According to HSEsol, the (100) surface of Ra2TeF2 (space group I4/mmm) (8.9 Å film) has a computed E_g^dir of 1.195 eV. At the HSE12s level, SrSeO4 (space group P21/c) shows a computed E_g^dir of 6.537 eV. At the HISS level, the (100) surface of K2CuNbSe4 (space group Fddd) (5.7 Å film) shows a computed E_g^dir of 1.452 eV. According to HSE06, Cd₅SSeTe₃ (space group R3m) has a computed E_g^dir of 0.996 eV. According to HSE06, Zn₂SiO₄ (space group I4̄2m) has a computed E_g^dir of 5.155 eV. In the lab, Zn2SiO4 (willemite, R-3) shows a band gap of 5.4 eV. At the LAK level, MgCd₂Se₃ (space group P3̄m1) shows a computed E_g^dir of 1.568 eV. At the HISS level, a (100) slab of Mg₂ZnN₂ (space group C2/m) (18.5 Å slab) shows a computed E_g^dir of 2.331 eV. At the WC level, the (10-10) surface of AlGeO3 (space group P-31m) (8.4 Å film) shows a computed E_g^dir of 3.033 eV. At the HSE06 level, the (100) surface of BaZrN2 (space group P4/nmm) (10.3 Å film) shows a computed E_g^dir of 2.019 eV. As measured, bulk BaZrN2 (P4/nmm) has a smallest direct gap of 1.99 eV (298 K, diffuse reflectance). According to HSE12s, a (100) slab of Zn₄O₃S (space group I4̄2m) (9.6 Å slab) has a computed E_g^dir of 1.180 eV. At the HSE06 level, Cd₄HgSeTe₄ (space group Cm) shows a computed E_g^dir of 0.773 eV. At the r2SCAN level, the (110) surface of LaNiBi (space group F-43m) (11.7 Å film) shows a computed E_g^dir of 0.207 eV.